[HISS] intermetallic Ta3Co3Rh2 (space group #38): V/N = 14 Å³/atom
[mTASK] cesium sodium zinc phosphide CsNaZn2P2 (space group #164): conduction-band effective mass = 0.46 m_e
[PET-MAD-S 1.6 (machine-learned potential)] francium potassium fluoride FrK2F3 (space group #164): elastic stiffness constant C44 = 16.36 GPa, polycrystalline Poisson's ratio ν (Hill average) = 0.309, polycrystalline longitudinal sound velocity = 3.291 km/s, isotropic aggregate VS = 1.731 km/s, Debye temperature ΘD from the average sound velocity = 204.3 K
[r2SCAN+SOC] intermetallic Ta3HfW2 (space group #123): calculated bandgap = 0.0 eV
[r2SCAN] SiGeO4 (space group #119): calculated bandgap = 4.4 eV
[HISS] TlIn3H4Se4 (space group P1), on the lattice of TlIn3H4S4: calculated bandgap = 2.8 eV
[HSE06] intermetallic CoNiHg2 (space group #123) (remark: not the ground state; doubtful): enthalpy of formation = 0.1 eV atom⁻¹
[HSE06] sodium barium arsenide NaBaAs (space group #216), at the lattice parameters of NaBaSb: calculated bandgap = 1.2 eV
[PBEsol] Ca2HfZrSbP3 (space group #6), at p = 4 GPa: calculated bandgap = 0.0 eV
[SevenNet-0 (machine-learned potential)] Ni2Ga2Si (space group C2/m): maximum zone-centre phonon frequency ω_max of the modelled cell = 357.4 1/cm
[mTASK] zircon-type lutetium orthovanadate (space group #141), uniaxial strain ∥ [110]: +2%: calculated direct band gap = 4.106 eV; vs measured: unstrained LuVO4 (I41/amd): band gap 3.8 eV (single crystal)
[PBEsol] intermetallic Nb3Co4Zn (space group #166): V/N = 13 Å³/atom
[optB88-vdW+U] ZnIn2Se4 (space group P-42m): V/N = 28 Å³/atom; vs measured: ZnIn2Se4 (I-4): volume 26.60 Å³/atom (diffraction)
[PBEsol] K3AuSeS (space group #161): V/N = 32 Å³/atom
[vdW-DF3-opt2] intermetallic Sc4Au3Al (space group #166), at p = 3 GPa: DOS near EF (about ±0.2 eV) = 0.744 states/eV per atom
[r2SCAN+SOC] intermetallic Ti2CuAl3 (space group #65): DOS near EF (about ±0.2 eV) = 0.492 states/eV per atom
[PET-OMat-S (machine-learned potential)] zinc-blende magnesium telluride: V/N = 35 Å³/atom; vs measured: MgTe (P63mc): volume 32.42 Å³/atom (diffraction)
[SevenNet-0 (machine-learned potential)] CsRbYInO4 (space group #10) (remark: without LO-TO splitting): highest phonon wavenumber at q = 0 (without LO–TO splitting) = 448 1/cm
[PBEsol] intermetallic Ag5Cu (space group #123): lowest zone-center optical phonon frequency (negative if imaginary) = 59.71 1/cm
[PBEsol] intermetallic CrLi8 (space group #139), at the lattice parameters of CrAu8 (remark: without LO-TO splitting): highest phonon wavenumber at q = 0 (without LO–TO splitting) = 383 1/cm
[PBEsol] Al2PSb (space group #115), (110) biaxial strain, ε = -2%: V/N = 24 Å³/atom
[PET-OMAD-S (machine-learned potential)] intermetallic Mg2ScIn (space group #123): enthalpy of formation = -0.3 eV atom⁻¹
[r2SCAN] hafnium niobium carbide HfNbC2 (space group #166), +3% biaxial strain in (11-20), no Poisson relaxation: calculated bandgap = 0.0 eV
[r2SCAN] intermetallic BaCaAuBi (space group #216): enthalpy of formation = -0.9 eV atom⁻¹
[HSE06] FrOsF6 (space group R-3m), +1% biaxial strain in the (10-10) plane (remark: without LO-TO splitting): highest phonon wavenumber at q = 0 (without LO–TO splitting) = 691 1/cm
[r2SCAN] Ti4CuGaN2 (space group P-6m2): basal-plane resistivity due to electron-phonon scattering at room temperature = 42.77 μΩ-cm, phonon resistivity ρph parallel to c at room temperature = 86.39 μΩ-cm, electron-phonon coupling parameter = 0.608, electronic MFP λe (T = 300 K) = 3.691 nm
[HSE06] manganese rhodium antimonide MnRhSb (space group #216): magnetization M = 1.3 μB/atom; vs measured: saturation moment per atom 1.21 μB (C1_b half-Heusler)
[r2SCAN+SOC] intermetallic V8Pd (space group #139): enthalpy of formation = -0.1 eV atom⁻¹
[HSE06] MgMnCo2 (space group P4/mmm), -2.25% biaxial strain in the (001) plane (remark: doubtful: it relaxed to a cell whose proportions differ from the given one's by over 8%; without LO-TO splitting): highest phonon wavenumber at q = 0 (without LO–TO splitting) = 254 1/cm
[PBEsol] HfNiSi4 (space group C2/m): V/N = 15 Å³/atom
[PET-MAD-S 1.6 (machine-learned potential)] Be3HgS2Se2 (space group #42): isotropic aggregate VS = 2.878 km/s, Debye temperature ΘD from the average sound velocity = 362.1 K
[PBEsol] hafnium zirconium carbide Hf2Zr2C (space group #164): elastic stiffness constant C33 = 212.6 GPa, elastic stiffness constant C44 = 43.63 GPa, polycrystalline Poisson's ratio ν (Hill average) = 0.279, polycrystalline longitudinal sound velocity = 4.570 km/s, isotropic aggregate VS = 2.529 km/s, Debye temperature ΘD from the average sound velocity = 316.8 K